Simulation summary

When LaCuF6 in R-3m, No. 166 is calculated with BLYP, the largest spin moment on one atom is 0.000 μB.
When Nb4Ir4Ga2BiSb in I-4, No. 82 (+4.5% shear strain between [110] and [001]) is calculated with CHGNet 0.3.0 (machine-learned potential), the energy relative to the unstrained cell is 2.059 meV/atom and the shear stress is 0.702 GPa.
We ran GGA-PBEsol on FePdSb in P4/nmm (spins up-down-up-down) and found that its mean distance to the nearest neighbour is 2.694 Å.
We ran r²SCAN on Ti2CoCuAl4 in R-3m, No. 166 (+0.5% biaxial strain in the (11-20) plane) and found that its lattice constant c is 20.82 Å, its density is 4.807 g/cm³, its mean distance to the nearest neighbour is 2.515 Å, its shortest distance from Cu to its first shell of neighbours is 2.708 Å, its longest distance from Cu to its first shell of neighbours is 2.918 Å and its strain normal to the (11-20) plane is -0.675 %.
We ran PET-OMAD-S (machine-learned potential) on Zr3GeP in Cm, No. 8 (Cm order with 50% unlike pairs) and found that its shear modulus (Hill average) is 40.33 GPa, its Young's modulus (Hill average) is 109.0 GPa, its highest zone-centre vibration of the computed cell is 469.4 cm⁻¹, its energy relative to the Cmcm order is 108.1 meV/atom, its Poisson's ratio (Hill average) is 0.351 and its longitudinal speed of sound in a polycrystal is 5.258 km/s.
When C4HN5 in P21/c (+0.5% uniaxial strain along [100]) is calculated with r2SCAN+D3(BJ), the volume is 12 Å³ per atom. As measured, unstrained C4HN5 (P21/c) has a volume of 12.52 Å³/atom (110 K, diffraction).
When ordered FeNi2Se0.5S1.5 in Cm, No. 8 is calculated with GGA-PBEsol, the volume is 12 Å³ per atom.
We ran HSEsol on NbCoCu4 in F-43m, No. 216 (+3% biaxial strain in the (001) plane) (remark: doubtful: the average over energy may be far from the value at the Fermi level itself, and can even change the other way) and found that its density of states within about 0.2 eV of the Fermi level is 0.174 states/eV per atom.